First-principles data

PET-MAD-S 1.6 (machine-learned potential) gives Ge5Si3 in P3m1 ((0001) in-plane biaxial strain of +1%) a volume of 22 Å3/atom. SevenNet-l3i5 (machine-learned potential) predicts that LiSbOTe in R3m has a volume of 21 Å3/atom. DFT-PBEsol gives the indium gallium aluminum antimonide InGa2AlSb4 in Pmm2 (pressure: 2 GPa) a volume of 29 Å3/atom. DFT (LDA) predicts that TiHfN2Cl2 in Pmm2 has a volume of 17 Å3/atom. MACE-MPA-0 (machine-learned potential) gives SnPbSTe in Pmm2 ((001) in-plane biaxial strain of -3%) a volume of 31 Å3/atom. DFT-PBEsol gives Ti2CSi in Pmm2 (+1.6% biaxial strain in the (001) plane) a volume of 14 Å3/atom. SevenNet-0 (machine-learned potential) predicts that the strontium lead zirconium oxide SrPbZr2O6 in P4/mmm has a volume of 15 Å3/atom. DFT-PBEsol predicts that the titanium nickel silicide TiNiSi4 in R-3m has a volume of 14 Å3/atom. PET-OMat-S (machine-learned potential) predicts that the lanthanum titanium scandium oxide La2TiScO6 in P4/mmm has a volume of 13 Å3/atom. Experimentally, CuScO2 (P63/mmc) at ambient pressure has a volume of 12.74 Å³/atom (290 K, diffraction). PBEsol+U gives CuScO2 (copper scandium oxide) in P3m1 (pressure: 4 GPa) a volume of 12 Å3/atom. In the lab, InS (Pnnm) shows a volume of 23.29 Å³/atom (diffraction). r2SCAN+D3(BJ) gives InS (indium monosulfide) in R3m a volume of 26 Å3/atom. PET-OMat-S (machine-learned potential) gives the tantalum niobium nitride TaNbN2 in P-6m2 a volume of 11 Å3/atom. rigid-ion Morse (force field) predicts that the barium tin titanium oxide Ba2SnTiO6 in Fm-3m (under uniaxial strain of -2% in the [110] direction) has a volume of 13 Å3/atom. CHGNet 0.3.0 (machine-learned potential) gives L10 iron palladium (remark: doubtful: it relaxed to a cell whose proportions differ from the given one's by over 8%) a volume of 14 Å3/atom. PBE+D3(BJ) predicts that MoSSe in P-6m2 has a volume of 18 Å3/atom. DFT-PBEsol gives the indium gallium arsenide In4Ga3As7 in R3m ((0001) in-plane biaxial strain of -1%) a volume of 25 Å3/atom. When SrTiO3 (Pm-3m) is measured, the volume is 11.91 Å³/atom (diffraction). DFT-PBEsol gives cubic STO in Pm-3m a volume of 12 Å3/atom. PET-OMat-S (machine-learned potential) predicts that Ga3N2As in P3m1 (+0.5% biaxial strain in the (0001) plane) has a volume of 15 Å3/atom. DFT-PBE predicts that Tm2NiGa5Sn2 intermetallic in P4mm has a volume of 21 Å3/atom. DFT-PBEsol predicts that PdAu4 intermetallic in C2/m ((010) in-plane biaxial strain of +1.5%) has a volume of 17 Å3/atom. PBE+U predicts that KFeNiF5 in Imma has a volume of 16 Å3/atom. In experiments on unstrained Ga2O3 (C2/m), the volume is 10.44 Å³/atom (273 K, diffraction). SevenNet-0 (machine-learned potential) gives Ga2O3 (gallium(III) oxide) in R-3 (under uniaxial strain of +2.4% in the [0001] direction) a volume of 11 Å3/atom. PET-OMAD-S (machine-learned potential) gives HfZrO4 (HZO) in P21 ((100) in-plane biaxial strain of +0.8%) a volume of 12 Å3/atom. Measurements on unstrained ZrN (Fm-3m) find a volume of 11.99 Å³/atom (diffraction). vdW-DF gives rock-salt zirconium nitride ((110) in-plane biaxial strain of +4.5%) a volume of 13 Å3/atom.